Computed values

r2SCAN+rVV10 predicts that hexagonal Y7P3 (P6_3mc) has a volume per atom of 25.2 Å^3/atom.
r2SCAN+U gives monoclinic Na3Y3MoO8 (C2/m) a volume per atom of 14.1 Å^3/atom.
r2SCAN+rVV10 gives orthorhombic La5GaBi2 (Pbam) a volume per atom of 33.4 Å^3/atom.
DFT (r2SCAN) gives monoclinic ZrNb3Ir6 (P2_1/m) a volume per atom of 15.8 Å^3/atom.
DFT (r2SCAN) predicts that triclinic Cu2RhTeO6 (P-1) has a volume per atom of 12.3 Å^3/atom.
DFT (r2SCAN) predicts that tetragonal ScMnCu4Zn2 (P4/mmm) has a volume per atom of 13.6 Å^3/atom.
DFT (r2SCAN) predicts that monoclinic Sr8In2Sn (C2/m) has a volume per atom of 41.1 Å^3/atom.
DFT (r2SCAN) predicts that rhombohedral Ta2W4Mo (R-3m) has a volume per atom of 16.4 Å^3/atom.
DFT (r2SCAN) predicts that orthorhombic V12RuGa3 (Pmmm) has a volume per atom of 13.4 Å^3/atom.
DFT (r2SCAN) gives tetragonal LaNiAuGe2 (P4/nmm) a volume per atom of 18.7 Å^3/atom.
r2SCAN+rVV10 gives monoclinic Rb2SiOSe2 (C2/m) a volume per atom of 29.4 Å^3/atom.
DFT (r2SCAN) gives Ti2MoSb (P4/mmm) a volume per atom of 17.3 Å^3/atom.
DFT (r2SCAN) predicts that triclinic Na3CaB5O10 (P-1) has a volume per atom of 11.6 Å^3/atom.
DFT (r2SCAN) predicts that Ti2Pd9Sn (P4/mmm) has a volume per atom of 15.2 Å^3/atom.
DFT (r2SCAN) gives tetragonal Y5AuIn4 (P4/mmm) a volume per atom of 25.8 Å^3/atom.
DFT (r2SCAN) gives ScHf3 (Pmmn) a volume per atom of 22.6 Å^3/atom.
DFT (r2SCAN) predicts that orthorhombic Ca3Ni2Zn9 (Immm) has a volume per atom of 17.3 Å^3/atom.
DFT (r2SCAN) gives rhombohedral Mg2RhGe (R3m) a volume per atom of 17.7 Å^3/atom.
DFT (r2SCAN) predicts that tetragonal KEuFe4P4 (P4/mmm) has a volume per atom of 17.9 Å^3/atom.
DFT (r2SCAN) gives tetragonal LaTa2Al4 (I4/mmm) a volume per atom of 19.3 Å^3/atom.
DFT (r2SCAN) gives tetragonal Ca2Pd5In (I4/mmm) a volume per atom of 17.8 Å^3/atom.
DFT (r2SCAN) predicts that trigonal BaBiAtO6 (P312) has a volume per atom of 18.0 Å^3/atom.
DFT (r2SCAN) gives cubic K2PrZr(PO4)3 (P2_13) a volume per atom of 15.3 Å^3/atom. Experimentally, it has a volume of 14.60 Å³/atom (diffraction).
DFT (r2SCAN) gives Ti3Nb2MoB4 (Amm2) a volume per atom of 11.8 Å^3/atom.
DFT (r2SCAN) gives VFeRuSi (F-43m) a volume per atom of 12.2 Å^3/atom.
r2SCAN+rVV10 gives monoclinic KNaMgCl4 (P2_1/m) a volume per atom of 26.6 Å^3/atom.
DFT (r2SCAN) predicts that monoclinic La3NiIn (C2/m) has a volume per atom of 29.4 Å^3/atom.
r2SCAN+rVV10 predicts that orthorhombic LuO(NO3) (Aem2) has a volume per atom of 11.6 Å^3/atom.
DFT (r2SCAN) gives hexagonal BaIr3Ga2 (P6/mmm) a volume per atom of 18.4 Å^3/atom.
DFT (r2SCAN) gives tetragonal MgCrAu14 (P4/mmm) a volume per atom of 17.4 Å^3/atom.
DFT (r2SCAN) gives Mn2Pd3Au4 (C2/m) a volume per atom of 16.1 Å^3/atom.
DFT (r2SCAN) gives tetragonal Pd7ZnP2 (I4/mmm) a volume per atom of 14.9 Å^3/atom.